First-principles data

## magnesium indium telluride [I-4, No. 82]
a search for surface states (r2SCAN+rVV10) results
remark: may differ on a face or cut of like energy
calculated part of the energy gap Eg taken up by surface states: 0.50 eV
calculated energy by which filled surface states extend into the bandgap: 0.50 eV
calculated extent of unoccupied surface states into the band gap: 0.00 eV

## Cd2TeSe [P-4m2, No. 115]
r2SCAN+rVV10 results
density ρ: 5.71 g/cm3
energy above the lowest-energy combination of other phases: 15 meV/atom
cohesive energy (E_coh): 2.57 eV/atom

## cesium zinc telluride (Cs2ZnTe2) [Pccm, No. 49]
HSE06 results
calculated bandgap: 2.93 eV

## K2PtTe2 [Immm]
r2SCAN results
r2SCAN high-frequency relative permittivity: 6.37

## YBi7W2Te2O24 [P1]
r2SCAN+U results
E_form: -1.76 eV/atom

## stannite Cu2HgGeS4 [I-42m, No. 121]
r2SCANh results
magnetization M: 0.00 μB per atom

## copper cadmium manganese sulfide (CuCd2MnS4) [I-42m, No. 121]
r2SCAN results
shear modulus G: 12 GPa
Young's modulus of elasticity: 33 GPa

## Mg-Ta-Ir compound Mg2TaIr2 [I4/mmm, No. 139], (001) facet, sites: 2
RPA, on RPBE's structures results
CO adsorption energy (RPA): -0.12 eV

## cadmium indium selenide [R-3m, No. 166]
HSE06+D3 results
calculated minimum vertical gap between the valence and conduction bands: 0.87 eV
calculated band-gap energy (incl. SOC): 0.74 eV
density ρ: 5.78 g/cm3
energy above the lowest-energy combination of other phases: 45 meV/atom
expt.: CdIn2Se4 (P-42m): band gap = 1.55 eV (photocurrent spectral response in a photoelectrochemical cell); CdIn2Se4 (tetragonal pseudocubic, P-42m): density = 5.54 g/cm³; CdIn2Se4 (α, P-42m): smallest direct gap = 1.64 eV (optical absorption)

## titanium iron nickel silicide (Ti2Fe2NiSi) [Cmcm, No. 63]
r2SCAN results
magnetization M: 0.34 μB per atom

## Cs2Na2SnSi11As10P2 [Pm, No. 6]
r2SCAN results
E_form: -0.30 eV/atom

## Ba2Gd7Sb5Te4 [I4/mmm, No. 139]
r2SCAN results
magnetization M: 0.00 μB per atom

## Pt-In compound Pt2In3 [P-3m1, No. 164], (01-11) facet
r2SCAN results
E_vac − EF: 4.26 eV

## gallium niobium tungsten oxide (GaNbWO6) [Cc, No. 9]
r2SCAN+U results
magnetization M: 0.00 μB per atom

## Au3WSbTe3 [R3m, No. 160]
r2SCAN+rVV10 results
calculated bandgap: 0.60 eV

## Cr4C3N [Pmm2]
r2SCAN results
cell volume per atom: 8.1 Å³/atom